Computed values

| formula | space group | case | theory | remark | electronic permittivity | experiment |
|---|---|---|---|---|---|---|
| nickel oxide (NiO) | Fm$\bar{3}$m, no. 225 | - | PBE+D3 | D3 may have made this false | 17.1 | electronic permittivity = 5.7 (298 K) |
| Ruddlesden-Popper Sr2TiO4 | I4/mmm | - | r2SCAN0 | - | 3.99 | electronic permittivity = 4.5 (powder, infrared reflectivity fit) |
| TbFeO3 | Pnma | - | revPBE+D3 | - | 11.0 | electronic permittivity = 4.79 (orthorhombic perovskite, single crystal, along b, 300 K, infrared reflectivity fit) |
| NaClO3 | P213 | - | HSEsol | - | 2.26 | electronic permittivity = 2.26 (square of refractive index, labelled sodium D line) |
| B1 cesium fluoride | - | - | PBE0 | - | 2.19 | electronic permittivity = 2.16 |
| BaGa$_2$Si$_2$O$_8$ | C2/c, no. 15 | - | RPBE | - | 2.80 | - |
| cadmium chromium sulfide thiospinel | - | at the r2SCAN-D3 optimized geometry | HSE | on the structure from r²SCAN+D3 | 7.33 | electronic permittivity = 7.84 (295 K, infrared reflectance) |
| dysprosium orthoferrite (DyFeO$_3$) | Pnma, no. 62 | - | B3LYP | - | 5.30 | - |
| zabuyelite (Li2CO3) | C2/c | - | revPBE | - | 2.31 | - |
| strontium gallate (SrGa$_2$O$_4$) | P2$_1$/c, no. 14 | - | revPBE | - | 3.36 | - |
| orthorhombic lead hafnate | Pbam, no. 55 | lattice parameters and atomic positions from r2SCAN+rVV10 | r²SCAN | - | 5.58 | - |
| yttrium iron garnet (YIG) | - | single point on the HSE06+D3 geometry | HSE | - | 4.62 | electronic permittivity = 5 (garnet, approximate value) |